First-principles data

compound, symmetry, case, experiment, method, remark, result
CsLiS(112̄0) surface, "P6₃/mmc, hexagonal", 4.3 Å thick film, -, r²SCAN, -, ionization energy 3.58 eV
alpha-Sn, "Fd3̄m, cubic", "Ga_Sn center, site fraction 1/32", -, GGA-PBE, -, density of states within about 0.4 eV of the Fermi energy 0.131 states/eV per atom
Sc₂TaNbO₈, "I4̄, tetragonal", -, -, MACE-MPA-0 (machine-learned potential), doubtful: the cell and its end members may not have kept one structure, mixing energy relative to ScTaO₄ and ScNbO₄ in the I41/a structure -0.091 meV/atom
Na₆BiSbO₈, "P2, monoclinic", -, -, GGA-PBE, -, Voigt–Reuss–Hill shear modulus 40.61 GPa; isotropic Young's modulus in the Voigt–Reuss–Hill (VRH) scheme 100.2 GPa; largest normal-mode wavenumber at the simulation cell's Brillouin-zone center 605.5 cm^-1; mixing energy relative to Na₃BiO₄ and Na₃SbO₄ in the P2/c structure 0.706 meV/atom; ν_VRH 0.233; polycrystalline longitudinal sound velocity 4.991 km s⁻¹
MnFe₂Co, "P4mm, tetragonal", -, -, MEAM (force field), -, lowest Γ-point phonon frequency excluding acoustic modes (imaginary reported as negative) 198.3 cm^-1
CdHgSTe, "R3m, rhombohedral", -, -, MACE-MPA-0 (machine-learned potential), -, c44 11.30 GPa; ν_VRH 0.343; polycrystalline longitudinal sound velocity 2.991 km s⁻¹; shear sound speed (polycrystalline) 1.461 km s⁻¹; ΘD (elastic) 154.1 K
Ti, Fm-3m, "neutral N interstitial, 27-atom cell", -, r²SCAN, -, density of states within about 0.4 eV of the Fermi energy 1.421 states/eV per atom
Co₂GeSi, "P2₁, monoclinic", -, -, SevenNet-l3i5 (machine-learned potential), -, mean atomic volume 11.7 Å³ per atom
thortveitite-type Sc₂Si₂O₇, -, -, "density = 3.39 g/cm³, a = 6.503, b = 8.498, c = 4.682 Å (structure refinement, on the paper's own axes)", DFT-LDA, -, theoretical density 3.471 g/cm3; avg. NN distance rNN 1.705 angstrom; cell length a 6.429 angstrom; unit-cell edge length b 8.417 angstrom; lattice parameter c 4.674 angstrom; conventional-cell β 102.5 degrees
WGeSi(100) surface, "I4mm, tetragonal", 8.2 Å thick film, -, PET-OMat-S (machine-learned potential), -, surface energy σ 2.16 J/m2
hcp Co, -, -, "ordered moment = 1.71 μB (powder, for Co)", GGA-PBE, -, density of states within about 0.2 eV of the Fermi energy 0.899 states/eV per atom; DOS spin polarization near EF -65.72 %; largest on-site spin moment 1.635 μB
Mg₃ZnF₈, "Immm, orthorhombic", -, -, vdW-DF-cx, doubtful: it includes the strain energy of another functional's geometry, formation energy from the elements -3.32 eV per atom
Cd₂SSe, "R3m, rhombohedral", "As_S center, +0.5% biaxial strain in the (0001) plane (cubic {111}), 1 in 7 substituted", -, GGA-PBE, -, calculated largest energy gap near the Fermi level 0.654 eV; calculated HOMO-LUMO energy gap ΔEHL 0.000 eV
ZrGeSi, "F222, orthorhombic", -, -, GGA-PBEsol, -, cell length a 5.136 angstrom; unit-cell edge length b 8.724 angstrom; lattice parameter c 9.041 angstrom; theoretical density 6.295 g/cm3; avg. NN distance rNN 2.683 angstrom; minimum nearest-neighbour distance 2.666 angstrom
CsBa₃, "Fm3̄m, cubic", -, -, PET-OMat-S (machine-learned potential), -, mixing energy relative to Ba and Cs in the Im3̄m structure 144.0 meV/atom
InAlO₃(100) surface, "C2/m, monoclinic", 18.9 Å thick film, -, PBE+D3(BJ), -, conduction band minimum below the vacuum level 4.16 eV